DFT results

compound & space group & system & functional & remark & result & measured \\
\hline
orthorhombic Al₂Ru & No. 47 & - & r²SCAN & - & density of states N(E) averaged over approximately EF ± 0.2 eV 0.176 states/eV per atom; Drude ħω_p (rms average over x, y and z) 3.804 eV; product of resistivity and electron mean free path, averaged over directions 23.29 10⁻¹⁶ Ω m² & - \\
trigonal HfV₃C₂N₂ & No. 156 & - & r²SCAN & - & volume per atom 10 Å^3/atom & - \\
HfZrZn2Cu2Al2 & P-4m2 & - & TM & - & density of states N(E) averaged over approximately EF ± 0.2 eV 0.312 states/eV per atom & - \\
LaTaO4 & Cmc21 & -1% uniaxial strain along [010] & PBEsol & - & total (electronic + ionic) dielectric constant 45 & unstrained LaTaO4 (monoclinic P21/c): static permittivity 21.2 (ceramic, 300 K, infrared reflectivity fit) \\
monoclinic K₃MgCuBiO₆ & No. 5 & - & PBEsol & doubtful: the gap is so narrow that the bands may be inverted & me* 2.99 m_e & - \\
cubic Ba₂MgSbO₆ & No. 225 & - & vdW-DF2 & - & isotropic Poisson ratio (VRH) 0.269; longitudinal wave speed cL in a polycrystal 5.574 km s⁻¹; polycrystalline transverse sound velocity 3.132 km s⁻¹; Debye temperature from elastic wave velocities 422.8 K & - \\
TiWS2Te2 & P3m1 & - & PBEsol+DMFT & - & largest long-lived d-shell local moment in the paramagnetic state 0.133 μB; highest instantaneous on-site magnetic moment of the d electrons 1.533 μB; quasiparticle mass enhancement 1/Z 1.122 & - \\
Al3PBi2 & P3m1 & - & r²SCAN & metallic, and in good metals electrons carry most of the heat; the lattice part leaves out scattering by electrons, so may be too high & lowest zone-center optical phonon frequency (negative if imaginary) 34.69 cm⁻¹; average κL at 300 K 13.54 W m-1 K-1; lattice contribution to the thermal conductivity normal to the c axis at 300 K 14.40 W m-1 K-1; c-axis lattice thermal conductivity at 300 K 11.83 W m-1 K-1; mean phonon thermal conductivity κph at 300 K, excluding phonon-isotope scattering 13.54 W m-1 K-1 & - \\
monoclinic Sn₅GeAs₆ & No. 8 & - & r2SCAN+D3(BJ) & - & average distance between Ge and its 4 nearest neighbours 2.542 angstrom; average distance between Sn and its 4 nearest neighbours 2.680 angstrom & - \\
cubic ZnHfF₆ & No. 225 & - & PBEsol & - & E_form -3.3 eV per atom & - \\
hexagonal HfPtGa & No. 187 & - & PET-OMat-S (machine-learned potential) & - & E_form -0.8 eV per atom & - \\
tetragonal VAu & No. 129 & - & HSE06 & - & density of states N(E) averaged over approximately EF ± 0.2 eV 0.478 states/eV per atom; spin polarization P close to the Fermi level 15.03 %; maximum spin magnetic moment on a single atom 0.996 μB & - \\
orthorhombic ZnBiI & No. 63 & +1.6% uniaxial strain along [001], other dimensions held & r2SCAN+D3(BJ)-ATM & - & strain energy 1.403 meV/atom; stress along the uniaxial loading direction (positive for tension) 0.769 GPa & - \\
tetragonal NaZnAsO₄ & No. 82 & - & LDA & doubtful & hole effective mass mh* harmonically averaged over directions 5.629 m_e & - \\
tetragonal Ga₅NP₄ & No. 82 & - & r²SCAN & - & E_form -0.5 eV per atom & - \\
monoclinic PbZn₃TeSSe₂ & No. 8 & - & PBEsol & - & E_form -0.5 eV per atom & - \\